Crystal & Symmetry & Case & measured & Theory & Mean atomic volume [Å^3/atom] \\
\hline
yttrium indium telluride YInTe$_2$ & R$\bar{3}$m, #166 & - & - & HSE06 & 34 \\
Bi$_4$Te$_3$Se$_3$ & R3m, #160 & - & - & r2SCAN+rVV10 & 32 \\
barium zinc fluoride BaZnF$_4$ & Cmc2$_1$, #36 & - & volume 14.83 Å³/atom (150 K, diffraction) & r2SCAN+rVV10 & 14 \\
thortveitite-type In$_2$Ge$_2$O$_7$ & - & - & volume 12.73 Å³/atom (300 K, diffraction) & r2SCAN+rVV10 & 13 \\
Tb2SeS & R-3m & - & - & r2SCAN & 23 \\
silver indium gallium oxide Ag$_2$InGaO$_4$ & P2/m, #10 & - & - & HSE06 & 13 \\
LaPdSiH & Imm2 & no spin & - & r2SCAN & 17 \\
Pd$_9$Mn$_2$Y & P4/mmm & - & - & r2SCAN & 16 \\
magnesium zinc sulfide MgZn$_3$S$_4$ & P$\bar{4}$3m, #215 & - & - & HSE06 & 21 \\
vanadium molybdenum silicide V$_3$Mo$_3$Si$_2$ & R32, #155 & - & - & r2SCAN & 14 \\
Sc-Pd-Al compound ScPd$_2$Al$_3$ & P6/mmm, #191 & - & - & r2SCAN & 17 \\
Li2HgSnSe4 & I-42m & - & - & r2SCAN+rVV10 & 26 \\
calcium manganese oxide Ca$_4$MnO$_5$ & C2/m, #12 & - & - & r2SCAN & 13 \\
BaCu4As2 & R-3m & - & volume 18.09 Å³/atom (diffraction) & r2SCAN+rVV10 & 18 \\
Bi$_4$As$_3$Se & Pm, #6 & - & - & r2SCAN+rVV10 & 28 \\
SiSe$_2$ & I$\bar{4}$2d, #122 & - & SiSe2 (Ibam): volume 28.28 Å³/atom (diffraction) & r2SCAN & 26 \\
ullmannite-type PdSbSe & - & - & volume 21.02 Å³/atom (diffraction) & r2SCAN & 22 \\
iron hafnium iodide FeHfI$_6$ & P$\bar{3}$1c, #163 & - & - & r2SCAN+rVV10 & 36 \\
sodium strontium boride NaSrB$_{12}$ & Fm$\bar{3}$m, #225 & - & - & r2SCAN & 10 \\
Ti-Cu-Ga compound Ti$_3$Cu$_4$Ga$_4$ & Immm, #71 & - & - & r2SCAN & 14 \\
TeSeO$_4$ & Ima2, #46 & - & TeSeO4 (P1): volume 15.14 Å³/atom (diffraction) & HSE06 & 16 \\
cristobalite-type BPO4 & I-4 & - & volume 10.38 Å³/atom (diffraction) & r2SCAN0 & 10 \\
calcium silver arsenide CaAgAs & P$\bar{6}$2m, #189 & - & volume 21.32 Å³/atom (diffraction) & r2SCAN & 21 \\
calcium nickel germanide CaNi$_2$Ge$_2$ & I4/mmm, #139 & - & - & r2SCAN & 16 \\
In3Sb2Te & Immm & - & - & r2SCAN+rVV10 & 28 \\
BaSbAs & P2$_1$/m, #11 & - & - & r2SCAN & 33 \\
sodium calcium uranium oxide Na$_6$Ca$_3$U$_2$O$_{12}$ & C2, #5 & - & - & r2SCAN & 14 \\
Gd$_3$Si$_2$O$_8$Br & Ima2, #46 & - & - & r2SCAN & 14 \\
YSb$_3$Se$_6$ & P2$_1$/m, #11 & - & - & r2SCAN+rVV10 & 29 \\
Sc$_2$GeTe$_4$ & C2/m, #12 & - & - & HSE06 & 30 \\
zirconium tantalum carbide ZrTaC$_2$ & I4$_1$/amd, #141 & - & - & r2SCAN & 12 \\
Pb$_2$OSe & C2/c, #15 & - & - & r2SCAN & 25 \\